First-principles data

- M'-LuTaO4 in P2/c, +1.5% uniaxial strain along [010]: r2SCAN calculated bandgap energy 4.62 eV
- CdZn3Se4 in Cm, at 12 GPa: HSE06@PBE calculated bandgap energy 2.38 eV [experimental value: CdZn3Se4 (alloy, F-43m): band gap = 2.46 eV (film, 15 K, photoluminescence)]
- NaKNiF4 in I4mm: PBEsol calculated bandgap energy 0.46 eV
- ZrNBr, sheet, on the lattice of ZrNCl: HSE06@PBE calculated bandgap energy 2.86 eV